First-principles data

Q: What does GLLB-SC give for magnesium beryllium zinc sulfide (Mg$_3$Be$_3$Zn$_2$S$_8$) (#12)?
A: The calculated E$_g$^dir is 3.211 eV.

As measured, unstrained ZnS (sphalerite, F-43m) has a band gap of 3.6 eV.
Q: What does PBE0@PBE give for zinc-blende ZnS (-2% (001) biaxial strain)?
A: The calculated E$_g$^dir is 4.303 eV.

Task: estimate the HSE06@PBE result for GeSi$_5$N$_8$ (#82) (under biaxial strain of +1.6% in the (001) plane, other dimensions fixed).
Answer: calculated E$_g$^dir 4.920 eV

Q: What does GW (G₀W₀@PBE) give for hafnium zirconium oxide (HfZrO$_4$) (#115) (+3% [110] uniaxial strain)?
A: The calculated E$_g$^dir is 5.619 eV.

In the lab, TiO2 (P42/mnm) shows a smallest direct gap of 3.2 eV (rutile).
Task: estimate the HSE03 result for rutile (TiO$_2$).
Answer: calculated E$_g$^dir 3.032 eV

Task: estimate the DFT-PBEsol result for In$_8$GeSiO$_{16}$ (#2) (under an applied pressure of 2 GPa).
Answer: calculated E$_g$^dir 1.164 eV

As measured, HfO2 (phase not stated) has a smallest direct gap of 5.9 eV.
Task: estimate the GW (G₀W₀@PBE) result for cubic HfO$_2$ (#225).
Answer: calculated E$_g$^dir 5.382 eV

Measurements on unstrained InSb (zincblende, F-43m) find a band gap of 0.18 eV (298 K).
Q: What does DFT-HSE06 give for zinc-blende InSb (#216) (under biaxial strain of +2% in the (111) plane, other dimensions fixed) (remark: doubtful: the gap is so narrow that the bands may be crossed or inverted)?
A: The calculated E$_g$^dir is 0.063 eV.

Q: What does DFT-PBE give for Ba2Bi2O5 (P21/c) (-1.2% biaxial strain in the (001) plane)?
A: The calculated E$_g$^dir is 2.179 eV.

As measured, unstrained BaZrO3 (cubic perovskite, Pm-3m) has a smallest direct gap of 4.89 eV (UV-visible transmittance).
Q: What does DFT-HSE06 give for cubic BaZrO$_3$ (#221) (-1.5% (001) biaxial strain)?
A: The calculated E$_g$^dir is 4.878 eV.

Task: estimate the DFT-PBEsol result for BaTiO2S (P4/mmm).
Answer: calculated E$_g$^dir 0.841 eV

Task: estimate the GW (G₀W₀@PBE) result for cubic KNbO$_3$ (at the lattice parameters of RbNbO$_3$).
Answer: calculated E$_g$^dir 2.866 eV